At the r2SCAN level, Au₄CuBi₄ (I4̄2m, tetragonal) (at 4 gigapascals) shows a volume of 23.1 Å³/atom.
At the HSE06 level, W₂PtAl₃ (R3̄m, rhombohedral) shows a volume of 14.6 Å³/atom.
At the r2SCAN level, C49 hafnium digermanide shows a volume of 17.7 Å³/atom. As measured, it has a volume of 18.03 Å³/atom (diffraction).
According to PBEsol, Zr₂SiC (P6₃/mmc, hexagonal) has a volume of 15.8 Å³/atom.